Computed values

zinc titanium oxide (ZnTiO3) [Cmc21], +3% uniaxial strain along [010]; OFR2; theoretical energy gap: 2.25 eV; vs experiment: unstrained ZnTiO3 (R-3): band gap 3.06 eV
B6AsN5 [P31m]; r2SCAN meta-GGA; mean phonon thermal conductivity κph at a temperature of 300 K: 97.68 W/m-K; phonon thermal conductivity perpendicular to the c-axis at 300 K: 98.16 W/m-K; κL,c(300 K): 96.72 W/m-K; average κL at 300 K (isotopically pure): 108.2 W/m-K
Y2TeS [R-3m]; GGA-PBEsol; volume: 24.1 Å³ per atom
In2Al2NSb3 [Pmm2]; rMS-RPBEl; N(E) within ~0.4 eV of EF: 0.197 states/eV per atom
CsHF [C2/m], at 3 GPa; DD-RSH-CAM; theoretical min. direct gap: 10.57 eV
Zn2SnSiAs4 [I-42m], -0.8% biaxial strain in the (001) plane; HSE06 hybrid DFT; theoretical min. direct gap: 0.792 eV; ΔE vs. the undeformed cell: 1.040 meV/atom; average in-plane stress (σxx + σyy)/2 (tensile > 0): -0.903 GPa
copper indium sulfide (CuInS2) [R3m]; GGA-PBEsol; volume: 20.7 Å³ per atom; vs experiment: CuInS2 (I-42d): volume 21.04 Å³/atom (diffraction)
NaCl-type SrO, -1.2% biaxial strain in the (110) plane; r2SCAN meta-GGA (remark: without LO-TO splitting); ω_max(Γ): 243 cm⁻¹; vs experiment: unstrained SrO (Fm-3m): highest zone-centre phonon 227 cm⁻¹ (infrared dielectric response)